Calculated properties

formula	symmetry	system	theory	cell volume per atom [A^3/atom]	experiment
thallium(I) nitrite	#152	-	SG4	16.3	-
AlNi6Te2	#107	+1.5% uniaxial strain along [001]	r2SCAN meta-GGA	14.4	-
NbBi2CaO6	#146	-	DFT-LDA	13.8	-
TiZr2HfN2	#38	-	mBEEF	14.8	-
C4H6N2Te2Ge	#59	at 3 GPa	rVV10	13.3	-
Fe13Ge3	#221	-0.75% uniaxial strain along [110]	GGA-PBEsol	11.1	-
CuKCs4O2S	#123	-	r2SCAN meta-GGA	33.8	-
MgCu2TiTe4	I-4	-	HSE06 hybrid DFT	28.9	-
V2ZnO4	#141	+1% biaxial strain in the (001) plane	GGA-PBEsol	10.3	unstrained V2ZnO4 (Fd-3m): volume = 10.62 Å³/atom (diffraction)
HgCdSeTe	#160	-	r²SCAN+rVV10	31.7	-
Cu6Ni	#12	-0.75% uniaxial strain along [010]	GFN1-xTB (tight binding)	13.6	-
ReUB3	#194	+2.4% biaxial strain in the (0001) plane	mBEEF	11.4	unstrained ReUB3 (P63/mmc): volume = 11.40 Å³/atom (diffraction)